Calculated properties

Formula & Symmetry & System & Method & Remark & Result & lab value \\
\hline
zinc-blende boron phosphide & F-43m & - & PBEsol & - & Hill-averaged shear modulus G_H 163.3 GPa; Young's modulus (Voigt–Reuss–Hill average) 370.7 GPa; C11 346.3 GPa; C12 80.86 GPa; C44 187.6 GPa & shear modulus 136 GPa, Young's modulus 324 GPa, C11 315 GPa (zincblende), C12 100 GPa (zincblende, 298 K, Brillouin scattering), C44 160 GPa (293 K) \\
ordered Cd0.5Hg0.5S & P-4m2 & - & PET-MAD-S 1.6 (machine-learned potential) & without LO-TO splitting & ω_max(Γ) 273 cm-1 & - \\
PtZrGe & F-43m & at 6 GPa & SCAN & - & theoretical band gap 1.54 eV & - \\
AlNbC2 & P-6m2 & - & PBE & doubtful: it includes the strain energy of another functional's geometry & heat of formation 0.12 eV atom⁻¹ & - \\
gallium(III) nitride (GaN) & - & at 6 GPa & Tersoff (force field) & - & atomic volume 11.1 Å³/atom & GaN (P63mc) at ambient pressure: volume 11.52 Å³/atom (diffraction) \\
CaF2-type nickel disilicide & - & +3% shear strain between [001] and [110] & GFN1-xTB (tight binding) & without LO-TO splitting & ω_max(Γ) 201 cm-1 & - \\
gallium(III) arsenide (GaAs) & - & -2.4% uniaxial strain along [110] & PBEsol on HSE06 bands with spin–orbit coupling & - & isotropic average of the electron mobility at room temperature 8663 cm²/Vs; electron mobility along the stress direction at room temperature 8630 cm²/Vs; mean electron mobility transverse to the applied stress at room temperature 8679 cm²/Vs; μ_p at room temperature (isotropic average) 852.4 cm²/Vs; μ_h along the stress axis at room temperature 1808 cm²/Vs; 300 K mobility of holes averaged over directions perpendicular to the stress 374.6 cm²/Vs & unstrained GaAs (F-43m): electron mobility 8500 cm²/(V s) (300 K, handbook's upper value for pure samples), hole mobility 400 cm²/(V s) (300 K, handbook's upper value for pure samples) \\
Pd2LiGe & Fm-3m & on the lattice of LiPd2Sn & WC & - & density of electronic states g(E) within roughly 0.2 eV on either side of the Fermi level 0.508 states/eV per atom; Fermi-surface average of v_F 6.393 10⁵ m/s & - \\
Hf2VCN2 & P3m1 & - & vdW-DF-cx & doubtful: it includes the strain energy of another functional's geometry & heat of formation -1.58 eV atom⁻¹ & - \\
zinc aluminate spinel & - & - & revPBE+D3(BJ) & - & theoretical band gap 4.16 eV & - \\
MoSTe & F-43m & - & PET-OMAD-S (machine-learned potential) & without LO-TO splitting & ω_max(Γ) 424 cm-1 & - \\
L12 Ir3Zr & - & - & vdW-DF2 & - & C44 162.2 GPa; VRH Poisson's ratio 0.262; polycrystalline longitudinal elastic wave velocity v_l 4.864 km/s; aggregate shear-wave velocity V_S 2.763 km/s; Debye temperature from elastic constants 356.1 K & - \\
NbW4 & R-3m & - & r²SCAN & - & minimum optical phonon frequency ω_min at the Γ point (imaginary modes negative) 163.9 cm-1 & - \\
delta-Ni2Al3 & - & at 2 GPa & PBEsol & - & out-of-plane (c-axis) ρλ product 18.62 10⁻¹⁶ Ω m² & - \\
graphite (C) & P63/mmc & - & optB88-vdW & - & atomic volume 8.8 Å³/atom & volume 8.82 Å³/atom (diffraction) \\
GaAl2P2As & I-4m2 & - & PBEsol & - & theoretical band gap 1.39 eV & - \\